PBEsol predicts that cubic Ca2ScTaO6 (Fm-3m, No. 225) has a mean electronic relative permittivity of 4.792, a long-wavelength refractive index (mean over directions) of 2.189 and a birefringence (extraordinary less ordinary index) of 0.000. PBEsol predicts that monoclinic K2O6ICl (Pm, No. 6) has a mean electronic relative permittivity of 2.714 and a long-wavelength refractive index (mean over directions) of 1.647. PBEsol gives rhombohedral Sc3In2Ga2N7 (R3m, No. 160) a mean electronic relative permittivity of 9.250 and a long-wavelength refractive index (mean over directions) of 3.041. PBEsol gives orthorhombic SrSnO2 (Pmmn, No. 59) (remark: doubtful) a mean electronic relative permittivity of 5.806 and a long-wavelength refractive index (mean over directions) of 2.409. PBEsol gives monoclinic K2Cd2STe2 (C2/m, No. 12) a mean electronic relative permittivity of 6.047 and a long-wavelength refractive index (mean over directions) of 2.459. PBEsol predicts that K3InF4 (R3m) has a mean electronic relative permittivity of 2.743 and a long-wavelength refractive index (mean over directions) of 1.656. PBEsol predicts that tetragonal Mg2PbSiP4 (I-4, No. 82) (remark: doubtful) has a mean electronic relative permittivity of 10.98 and a long-wavelength refractive index (mean over directions) of 3.314. PBEsol predicts that cubic Mg6SnO8 (Fm-3m, No. 225) has a mean electronic relative permittivity of 3.269, a long-wavelength refractive index (mean over directions) of 1.808 and a birefringence (extraordinary less ordinary index) of 0.000. LDA predicts that trigonal Ag2HfCl6 (P-31m, No. 162) has a mean electronic relative permittivity of 3.716, a long-wavelength refractive index (mean over directions) of 1.928 and a birefringence (extraordinary less ordinary index) of -0.285. SG4 predicts that monoclinic W2MoS4Te2 (Cm, No. 8) has a mean electronic relative permittivity of 12.92 and a long-wavelength refractive index (mean over directions) of 3.595. PBEsol predicts that monoclinic ordered CsI0.5Br1.5 (Cm, No. 8) has a mean electronic relative permittivity of 3.586 and a long-wavelength refractive index (mean over directions) of 1.894. PBEsol predicts that monoclinic Al5PSb3As (Cm, No. 8) (remark: doubtful) has a mean electronic relative permittivity of 11.14 and a long-wavelength refractive index (mean over directions) of 3.337. Measurements on Al2SiO5 (orthorhombic) find a refractive index of 1.66 (at 589 nm). r²SCAN predicts that orthorhombic Al2SiO5 (Cmcm, No. 63) has a mean electronic relative permittivity of 2.947 and a long-wavelength refractive index (mean over directions) of 1.717. Measurements on Pb2SO5 (C2/m) find a refractive index of 2.007 (lanarkite, at 589 nm). r²SCAN predicts that Pb2SO5 (C2/m) has a mean electronic relative permittivity of 3.808 and a long-wavelength refractive index (mean over directions) of 1.951. PBEsol predicts that monoclinic CaMg3C6 (Pm, No. 6) has a mean electronic relative permittivity of 5.920 and a long-wavelength refractive index (mean over directions) of 2.433. r2SCAN+D3(BJ) gives orthorhombic BaSc2HfO6 (Pmc21, No. 26) a mean electronic relative permittivity of 4.557 and a long-wavelength refractive index (mean over directions) of 2.135. In the lab, CsF (Fm-3m) shows an electronic permittivity of 2.16 and a refractive index of 1.478 (at 589.3 nm, immersion method). PBEsol predicts that rock-salt CsF (Fm-3m) has a mean electronic relative permittivity of 2.425, a long-wavelength refractive index (mean over directions) of 1.557 and a birefringence (extraordinary less ordinary index) of 0.000. PBEsol predicts that cubic CsRbNaYCl6 (F-43m, No. 216) has a mean electronic relative permittivity of 2.790, a long-wavelength refractive index (mean over directions) of 1.670 and a birefringence (extraordinary less ordinary index) of 0.000. PBEsol gives triclinic Zn12Si5GeO24 (P1, No. 1) a mean electronic relative permittivity of 3.275 and a long-wavelength refractive index (mean over directions) of 1.810. r2SCAN+D3(BJ)-ATM gives triclinic Mg5Zn7Ge6O24 (P1, No. 1) a mean electronic relative permittivity of 2.996 and a long-wavelength refractive index (mean over directions) of 1.731. HLE16 predicts that triclinic RbSnCl2I (P-1, No. 2) (remark: doubtful) has a mean electronic relative permittivity of 3.377 and a long-wavelength refractive index (mean over directions) of 1.838. PBEsol predicts that Sn5GeSi6N16 (P1) has a mean electronic relative permittivity of 5.261 and a long-wavelength refractive index (mean over directions) of 2.294. PBEsol gives rhombohedral Ba6MoWO12 (R-3, No. 148) a mean electronic relative permittivity of 4.334, a long-wavelength refractive index (mean over directions) of 2.082 and a birefringence (extraordinary less ordinary index) of -0.067. EV93 predicts that orthorhombic Fr2GeP2 (Ibam, No. 72) has a mean electronic relative permittivity of 5.363 and a long-wavelength refractive index (mean over directions) of 2.316. PBEsol gives orthorhombic K2TeI3Br (Fmm2, No. 42) a mean electronic relative permittivity of 4.382 and a long-wavelength refractive index (mean over directions) of 2.093. EV93 predicts that rhombohedral La2CoAlO6 (R-3, No. 148) (remark: doubtful) has a mean electronic relative permittivity of 6.058 and a long-wavelength refractive index (mean over directions) of 2.461. PBEsol gives cubic NaAg3ZrSe4 (P-43m, No. 215) a mean electronic relative permittivity of 5.995, a long-wavelength refractive index (mean over directions) of 2.449 and a birefringence (extraordinary less ordinary index) of 0.000. AK13 predicts that monoclinic SrV2O6 (C2/m, No. 12) has a mean electronic relative permittivity of 4.603 and a long-wavelength refractive index (mean over directions) of 2.146. EV93 gives trigonal BaTiAsPO8 (P3, No. 143) a mean electronic relative permittivity of 3.671, a long-wavelength refractive index (mean over directions) of 1.916 and a birefringence (extraordinary less ordinary index) of -0.070. PBEsol gives Mg3CdSn2O8 (Pm) a mean electronic relative permittivity of 4.031 and a long-wavelength refractive index (mean over directions) of 2.008. PBEsol gives cubic KAg3ZrS4 (P-43m, No. 215) a mean electronic relative permittivity of 5.060, a long-wavelength refractive index (mean over directions) of 2.249 and a birefringence (extraordinary less ordinary index) of 0.000. PBEsol predicts that tetragonal Cs2I3BrF2 (I4mm, No. 107) has a mean electronic relative permittivity of 3.560 and a long-wavelength refractive index (mean over directions) of 1.887.